{"compound": "tetragonal Ba2PbWO6 (barium lead tungsten oxide)", "space_group": "I4/m, no. 87", "method": "PBEsol", "density [g/cm³]": 7.993, "mean distance to the nearest neighbour [Å]": 2.138, "lattice constant a [Å]": 6.008, "lattice constant c [Å]": 8.768, "mean distance from the Pb site to its 6 nearest neighbours [Å]": 2.462}
{"compound": "Mo6SbS8", "space_group": "R-3", "system": "+1.5% biaxial strain in the (0001) plane", "method": "LDA", "density of states within about 0.4 eV of the Fermi level [states/eV per atom]": 0.430, "energy relative to the unstrained cell [meV/atom]": 3.914, "mean in-plane stress, positive in tension [GPa]": 2.251}
{"compound": "GaAl2N3", "space_group": "P3m1", "system": "-0.5% biaxial strain in the (0001) plane", "method": "PBE", "calculated smallest direct gap [eV]": 2.796, "observed": "GaAl2N3 (alloy, P63mc): band gap = 4.87 eV (film, optical transmittance and reflectance)"}
{"compound": "hexagonal Co4GeSi", "space_group": "P-6m2, no. 187", "method": "PBE", "volume [Å³/atom]": 11.1}
{"compound": "ReSSe", "space_group": "P-6m2", "method": "PBE+D3(BJ)", "lattice constant a [Å]": 3.151, "lattice constant c [Å]": 12.37, "density [g/cm³]": 9.281, "mean distance to the nearest neighbour [Å]": 2.466}
{"compound": "NbWS4", "space_group": "P-6m2", "system": "-0.8% biaxial strain in the (0001) plane", "method": "rev-vdW-DF2", "strain normal to the (0001) plane [%]": 0.236}
{"compound": "cubic Cu (copper)", "space_group": "Fm-3m, no. 225", "method": "PBE", "transverse speed of sound in a polycrystal [km/s]": 2.401, "elastic Debye temperature [K]": 350.7, "observed": "transverse speed of sound = 2.325 km/s (298 K, annealed), Debye temperature = 315 K (3-layer polytype, calorimetric, fitted where Cm = half of 3R)"}
{"compound": "trigonal Bi2SbSe3", "space_group": "P3m1, no. 156", "system": "in the Bi2SbTe3 lattice", "method": "PBE+D3(BJ)", "mean distance to the nearest neighbour [Å]": 2.956, "mean distance from the Se site to its first shell of neighbours [Å]": 3.057}
{"compound": "ScNaF4", "space_group": "R-3m", "method": "GLLB-SC", "calculated smallest direct gap [eV]": 10.57}
{"compound": "monoclinic TiV2NbO8 (titanium vanadium niobium oxide)", "space_group": "C2/m, no. 12", "system": "(010) in-plane biaxial strain of +2.4%", "method": "PBEsol", "net moment [μB/atom]": 0.25}
{"compound": "trigonal TiSn2S2Se4", "space_group": "P3m1, no. 156", "system": "-2% axial strain in the [11-20] direction", "method": "CHGNet 0.3.0+D3(BJ) (machine-learned potential)", "volume [Å³/atom]": 22.2}
{"compound": "cubic niobium mononitride", "method": "PBEsol", "density of states within about 0.2 eV of the Fermi level [states/eV per atom]": 0.453, "mean Fermi velocity [10⁵ m/s]": 8.715}
{"compound": "tetragonal BaNi4In2Si4 (barium nickel indium silicide)", "space_group": "I-42m, no. 121", "method": "PBE", "lattice constant a [Å]": 6.778, "lattice constant c [Å]": 8.129}
{"compound": "SrZrFe4", "space_group": "F-43m", "system": "at 8 GPa", "method": "r²SCAN", "density of states at the Fermi level [states/eV per atom]": 0.903, "spin polarisation near the Fermi level [%]": -69.06, "largest spin moment on one atom [μB]": 2.427}
{"compound": "rhombohedral silver bismuth diselenide", "space_group": "R-3m, no. 166", "method": "PET-OMat-S (machine-learned potential)", "volume [Å³/atom]": 25.2, "observed": "volume = 24.77 Å³/atom (diffraction)"}
{"compound": "trigonal LiGaS2 (lithium gallium sulfide)", "space_group": "P-3m1, no. 164", "method": "PBEsol", "lattice constant a [Å]": 3.515, "lattice constant c [Å]": 6.023, "density [g/cm³]": 3.627, "mean distance to the nearest neighbour [Å]": 2.492, "shortest distance from S to its first shell of neighbours [Å]": 2.455, "longest distance from S to its first shell of neighbours [Å]": 2.603, "observed": "LiGaS2 (Pna21): density = 2.94 g/cm³ (calculated X-ray density)"}